Simulation summary

1. Ni1 O1 in R-3m, +5.4% shear strain between [1-100] and [0001]: PBE largest spin moment on one atom 1.358 μB [expt.: unstrained Ni1 O1 (R-3m): ordered moment 1.94 μB (for Ni, 2 K, neutron powder diffraction)]
2. Fe1 Na1 O2 in C2/m, +2% biaxial strain in the (001) plane, other dimensions held: PBE+U largest spin moment on one atom 4.184 μB [expt.: unstrained Fe1 Na1 O2 (β, Pna21): ordered moment 4.2 μB (for Fe, 290 K)]
3. Bi1 Fe7 O12 in Cm: r2SCAN largest spin moment on one atom 4.060 μB
4. Sr2FeSnO6 in P4/mmm: r2SCAN largest spin moment on one atom 3.391 μB
5. NaCrO2 in R-3m: PBE largest spin moment on one atom 2.428 μB
6. Gd1 S1 Se1 in P4/nmm: PBE largest spin moment on one atom 6.729 μB
7. Cd1 Co1 O2 in P-4m2: PBEsol largest spin moment on one atom 2.304 μB
8. Cs1 Ga1 Mn1 O4 in Imm2: r2SCAN largest spin moment on one atom 2.830 μB
9. CsMnSb in P4/nmm: PBE largest spin moment on one atom 4.131 μB [expt.: ordered moment 4.31 μB (for Mn, at 10 K, by neutron diffraction)]
10. NiAlF5 in C2/m: PBEsol largest spin moment on one atom 1.699 μB
11. Ge1 Mn1 S2 in C2/m, -1% biaxial strain in the (001) plane: PBE largest spin moment on one atom 4.181 μB, energy relative to the unstrained cell 1.468 meV/atom, mean in-plane stress, positive in tension -1.156 GPa
12. Mn1 O6 Se1 Sr2 in C2/m: r2SCAN largest spin moment on one atom 4.350 μB
13. Au1 Gd1 In1 in P-62m, +4.5% shear strain between [11-20] and [0001]: r2SCAN largest spin moment on one atom 6.840 μB
14. Ba1 O2 Ru1 S1 in P4/mmm: r2SCAN (remark: doubtful) largest spin moment on one atom 1.734 μB
15. MnSe2O6 in P21/c, -1.5% uniaxial strain along [001]: WC largest spin moment on one atom 2.612 μB
16. Cd1 Fe1 O6 Si2 in C2/c: PBE+U largest spin moment on one atom 3.760 μB
17. Cs2 F6 Fe1 Tl1 in Fm-3m: HSE06 largest spin moment on one atom 4.338 μB
18. Al12 Pd12 Pt1 V1 in R-3: PBE largest spin moment on one atom 1.850 μB
19. Ag1 La4 Mn1 O8 in Cmmm: PBE+U largest spin moment on one atom 3.860 μB
20. Cu1 F6 Fe1 Mg1 in P321: PBE+U largest spin moment on one atom 4.330 μB
21. Al1 Fe1 La2 O6 in R-3: r²SCANh (remark: not the ground state) largest spin moment on one atom 4.020 μB
22. Ag1 Cr1 Hf1 S4 in P2/m, +1.6% uniaxial strain along [100]: PBEsol largest spin moment on one atom 2.779 μB, energy relative to the unstrained cell 1.476 meV/atom, uniaxial stress, positive in tension 1.587 GPa
23. Al1 Eu2 Na1 P2 in Ibam: PBE+U largest spin moment on one atom 6.870 μB
24. ordered Cd0.5Zn0.5Mn2O4 in F222, +3% biaxial strain in the (001) plane: LDA+U largest spin moment on one atom 3.811 μB